Calculations on AgCrF₃ (space group #140) (spins antiparallel between neighbouring (101) planes) with PBE+U (remark: doubtful: it includes the strain energy of another functional's geometry) yield an energy relative to the FM-initialized state of -342.6 meV per Cr atom.

With r2SCAN+D3(BJ)-ATM, we obtain for ordered ZnSe₀.₅S₀.₅ (space group #156) (uniaxial [11-20] strain of +2%, laterally clamped) a lowest zone-center optical phonon frequency (negative if imaginary) of 46.92 1/cm, an average electronic part of the relative permittivity of 5.843 and a mean long-wavelength refractive index of 2.417.

With PBE+U, we obtain for EuAl₂Te₄ (space group #125) a maximum atom-resolved spin moment of 6.750 Bohr magnetons.

With DFT-LDA, we obtain for TiSiC2 (space group P3m1) (+2.4% biaxial strain in the (0001) plane) (remark: doubtful) an average electron effective mass of 0.28 mₑ.

Calculations on Pb₃HgS₃Se (space group #6) with GGA-PBE yield a hole conductivity effective mass (directional harmonic mean) of 0.302 mₑ.

With r²SCAN, we obtain for ordered Mg₀.₅Hg₀.₅S (space group #160) (+1.5% isotropic strain within the (0001) plane) a cell volume per atom of 24.7 Å³ per atom.

With GGA-PBE, we obtain for berlinite AlPO₄ (under +2.4% shear between [1-100] and [11-20]) (remark: doubtful) a hole conductivity effective mass (directional harmonic mean) of 3.958 mₑ.

Calculations on ordered CdS₀.₂Se₀.₄Te₀.₄ (space group #160) (uniaxial strain ∥ [0001]: +0.5%) with SevenNet-0 (machine-learned potential) yield an energy difference ΔE with respect to the unstrained lattice of 0.109 meV per atom and a uniaxial tensile stress (negative in compression) of 0.222 GPa.

With GGA-PBEsol, we obtain for CoAl₂ (space group #164) (pressure: 4 GPa) a cell volume per atom of 12.9 Å³ per atom.

Calculations on δ1-MoN with PBE+SOC yield a calculated band gap Eg of 0.00 eV. Experiment gives MoN (P63mc) a band gap of 0 eV (a metal, no gap).

With GGA-PBE, we obtain for YbReMnSb2 (space group P3m1) (+0.75% uniaxial strain along [0001]) (remark: 4f moments left out) an average DOS within approximately ±0.2 eV of the Fermi level of 0.477 states/eV per atom, a near-EF spin polarization of 50.13 %, a maximum atom-resolved spin moment of 2.547 Bohr magnetons, an energy difference ΔE with respect to the unstrained lattice of 0.075 meV per atom and a uniaxial tensile stress (negative in compression) of 0.381 GPa.

Calculations on Cd₅ZnO₆ (space group #164) (+4.5% isotropic strain within the (0001) plane) with HSE03 (remark: doubtful: the step to a band edge, which was taken from another method's bands, may not hold here) yield a calculated minimum direct band gap of 0.762 eV.